Calculated properties

Mg2AuAg, slab model of the (110) surface, approx. thickness 9 Å, Cd instead of the outermost Ag
functional: r2SCAN
computed band gap: 0.00 eV

rhombohedral CaHfO3(0001) surface [R-3], 10.1 Å thin film
functional: r2SCAN+D3(BJ)
computed band gap: 3.90 eV

tetragonal Mg5Sc4(101) surface [I4/mmm], 8.4 Å thin film
functional: TM
computed band gap: 0.00 eV

rutile HfO2
functional: PBEsol
computed band gap: 3.89 eV
observed: HfO2 (phase not stated): band gap = 6.0 eV (gate dielectric)

monoclinic Pb4S3Se(010) surface [P2_1/m], 6.3 Å thin film
functional: HSE06
computed band gap: 1.19 eV

tetragonal ScNi2B2C(100) surface [I4/mmm], 5.0 Å thin film
functional: PBEsol+DMFT
computed band gap: 0.00 eV
observed: bulk ScNi2B2C (I4/mmm): band gap = 0 eV (a metal, no gap)

triclinic Cu3NiV4O14 [P1]
functional: r2SCAN
remark: doubtful: two programs disagree under PBEsol
computed band gap: 0.93 eV

ScPtAgIn [F-43m]
functional: HSE06
computed band gap: 0.00 eV

ScHf2Zn9, (100) film, about 8 Å thick (on the ordered crystal's own axes)
functional: HSE06
computed band gap: 0.00 eV

monoclinic PtSnNb2S8 [Pm], two-dimensional (2D) nanosheet, 1-layer
functional: HSEsol
computed band gap: 0.00 eV

rhombohedral Ag3AuSe2(10-10) surface [R32], 4.2 Å thin film
functional: HSE06
computed band gap: 2.22 eV
observed: bulk Ag3AuSe2 (I4132): band gap = 0.9 eV (powder, diffuse reflectance)

tetragonal Nb4W5(100) surface [I4/mmm], 14.4 Å thin film
functional: HSE06
computed band gap: 0.00 eV

eta-TiNi3 [P63/mmc], (0001) surface, 14.4 Å film
functional: PBEsol
computed band gap: 0.00 eV

cubic TiNbWAl(110) surface [F-43m], 6.7 Å thin film
functional: r2SCAN
computed band gap: 0.00 eV

tetragonal Ce2Pd2Cd [P4/mbm]
functional: HSE06
computed band gap: 0.00 eV

HfTiSSe3 [Pm], sheet, 2 layers
functional: r2SCAN
computed band gap: 0.16 eV